Simulation summary

Q: What does DFT (PBE) give for the (001) surface of Ta3Ge5Si (space group C2) (6.8 Å film)?
A: The average DOS within approximately ±0.2 eV of the Fermi level is 0.677 states/eV per atom.

Task: estimate the DFT (PBEsol) result for the neutral point defect Ga_i in trigonal InGa2P2Bi (space group P3m1, #156) (24-atom cell, from the pure elements).
Answer: formation enthalpy 1.39 eV

Q: What does HSE06@PBE give for the (0 0 1) surface plane of tetragonal lead fluoride (PbF2) (space group P41212, #92) (10.0 Å film)?
A: The CBM depth below vacuum is 2.19 eV.

Q: What does WC give for the neutral point defect Zn_Ag in cubic ZnAg3 (space group Pm-3m, #221) (32-atom cell)?
A: The average DOS within approximately ±0.4 eV of the Fermi level is 0.280 states/eV per atom.

Q: What does SevenNet-0+D3(BJ) (machine-learned potential) give for orthorhombic TiCs2Cl4Br2 (space group Imm2, #44)?
A: The volume per atom is 31.8 A^3/atom.

Task: estimate the PW91 result for the (100) surface of gamma-TiCu (space group P4/nmm) (10.9 Å film).
Answer: surface energy 2.24 J m⁻²

Q: What does DFT (PBE) give for tetragonal Ta2NaKO6 (space group P4/mmm, #123)?
A: The lattice parameter along the a axis is 4.005 angstrom and the lattice constant c is 8.006 angstrom.

Q: What does GFN1-xTB (tight binding) give for cubic Ga3AlP4 (space group P-43m, #215)?
A: The largest normal-mode wavenumber at the simulation cell's Brillouin-zone center is 361.9 cm-1 and the formation energy referenced to the F-43m phases of AlP and GaP is -34.49 meV atom⁻¹.

Task: estimate the DFT (PBEsol) result for orthorhombic magnesium germanium nitride(1 0 0) (space group Pna21, #33) (13.7 Å film).
Answer: ionisation energy 4.90 eV

Q: What does DFT (PBEsol) give for Be substituting for Ga in InGa4As5 (space group I-4) (25% Be)?
A: The lattice parameter along the a axis is 8.880 angstrom, the lattice constant c is 5.652 angstrom, the average distance from the impurity site to the 4 nearest atoms is 2.250 angstrom and the volume change per atom is -5.915 %.

Task: estimate the DFT (PBEsol) result for the point defect Zr_W in hexagonal MoWN2 (space group P63/mmc, #194) (1 in 8).
Answer: average DOS within approximately ±0.4 eV of the Fermi level 0.403 states/eV per atom

Q: What does DFT (PBEsol) give for the (0001) surface plane of rhombohedral lutetium oxyfluoride (LuOF) (space group R-3m, #166) (18.6 Å film)?
A: The surface energy is 1.15 J m⁻².

Task: estimate the r2SCAN meta-GGA result for monoclinic Ni3Te2(0 0 1) (space group P21/m, #11) (15.2 Å film).
Answer: surface energy 0.70 J m⁻²

Q: What does DFT (PBE) give for the (11-20) surface of MgPb3 (space group P-6m2) (5.3 Å film)?
A: The WF is 3.86 eV.

Task: estimate the r2SCAN meta-GGA result for a neutral Zn vacancy (site 2 of 4) in MgZn2O3 (space group P3m1) (36-atom cell) (remark: doubtful: the moment doesn't fit the electron count, so bands are partly filled on this k-mesh).
Answer: M_tot per cell 1.774 μB and maximum local spin moment 0.362 μB

Task: estimate the DFT-LDA result for the point defect Si_As in tetragonal BiCa4As (space group I4mm, #107) (1 in 5) (remark: doubtful: the moment doesn't fit the electron count, so bands are partly filled on this k-mesh).
Answer: M_tot per cell 0.883 μB and maximum local spin moment 0.064 μB

Q: What does DFT (PBE) give for monoclinic NbTi2Zr2N5(1 0 0) (space group C2/m, #12) (13.6 Å film)?
A: The WF is 4.13 eV.

Q: What does DFT (PBEsol) give for orthorhombic Ti2N2O (space group Cmc21, #36)?
A: The computed smallest valence-to-conduction band gap at the same k-point is 2.184 eV.

Q: What does PET-OMat-S (machine-learned potential) give for a neutral S vacancy in a sheet of WSSe (36-atom cell, from the pure elements)?
A: The formation enthalpy is 3.24 eV.

Task: estimate the DFT-LDA result for trigonal Zn2SSe(11-20) (space group P3m1, #156) (9.9 Å film).
Answer: surface energy 0.51 J m⁻²

Task: estimate the DFT-LDA result for a freestanding sheet of trigonal Ge2P2Te (space group P-3m1, #164) (1 layer).
Answer: average DOS within approximately ±0.2 eV of the Fermi level 0.386 states/eV per atom

Q: What does DFT (PBEsol) give for the neutral point defect B_Ru in orthorhombic ruthenium diboride (24-atom cell)?
A: The average DOS within approximately ±0.4 eV of the Fermi level is 0.239 states/eV per atom.

Q: What does HSE06@PBE give for a freestanding sheet of monoclinic SnSSe (space group C2/m, #12) (2 layers)?
A: The computed Eg is 1.54 eV.
When SnSSe (alloy, P-3m1) is measured, the band gap is 1.59 eV (nanostructure, diffuse reflectance).

Task: estimate the r2SCAN meta-GGA result for monoclinic SiGe (space group C2/c, #15) (remark: doubtful: it includes the strain energy of another functional's geometry).
Answer: ΔEf 0.01 eV atom⁻¹